Calculations on VCo2 (P-3m1, trigonal) with PBEsol yield a volume of 11 Å³/atom.
With PET-OMat-S (machine-learned potential), we obtain for Pt6TiSi2 (P-6, hexagonal) ((0001) biaxial strain, ε = -3%) a volume of 15 Å³/atom.
Calculations on tetragonal KNbO3 (uniaxial strain ∥ [110]: -1.5%) with WC yield a volume of 13 Å³/atom. Experimentally, unstrained KNbO3 (P4mm) has a volume of 12.98 Å³/atom (diffraction).
With GFN1-xTB (tight binding), we obtain for ZrSi5N8 (Pm) a volume of 12 Å³/atom.
Calculations on chalcopyrite ZnGeP2 (I-42d, tetragonal) (uniaxial strain ∥ [001]: +1.5%) with PET-OMat-S (machine-learned potential) yield a volume of 21 Å³/atom. In experiments on unstrained ZnGeP2 (I-42d), the volume is 20.05 Å³/atom (diffraction).
Calculations on PdNi3Sn4 (Pm, monoclinic) ((100) biaxial strain, ε = +3%) with PET-OMAD-S (machine-learned potential) yield a volume of 17 Å³/atom.
With MS2, we obtain for GaAlP2 (P-4m2, tetragonal) a volume of 20 Å³/atom.
Calculations on HfTiSi2 (P21/m) with PBE yield a volume of 16 Å³/atom.
With SevenNet-l3i5 (machine-learned potential), we obtain for CaIrO3-type NaMgF3 a volume of 11 Å³/atom. Measurements on NaMgF3 (Pnma) find a volume of 11.29 Å³/atom (diffraction).
With PET-MAD-S 1.6 (machine-learned potential), we obtain for Cd2MgS3 (P3m1) a volume of 24 Å³/atom.
With PET-OMAD-S (machine-learned potential), we obtain for La3Ag3Si2Ge (P-6, hexagonal) ((0001) biaxial strain, ε = -0.5%) a volume of 22 Å³/atom.
With PBEsol, we obtain for Ru11Rh (Amm2, orthorhombic) ((010) biaxial strain, ε = +2.4%) a volume of 14 Å³/atom.
Calculations on FeSb (Cmcm, orthorhombic) with PET-OMat-S (machine-learned potential) yield a volume of 17 Å³/atom.
Calculations on Si2GeSn (P-6m2) (+1.2% biaxial strain in the (0001) plane) with GFN1-xTB (tight binding) yield a volume of 25 Å³/atom.
With RPBE, we obtain for MnPd (P-6m2, hexagonal) (remark: not the ground state) a volume of 16 Å³/atom. Measurements on MnPd (P4/mmm) find a volume of 14.84 Å³/atom (diffraction).
With PBE, we obtain for YBi2O4Br (P4/mmm, tetragonal) a volume of 18 Å³/atom. Experiment gives YBi2O4Br (P4/mmm) a volume of 17.10 Å³/atom (diffraction).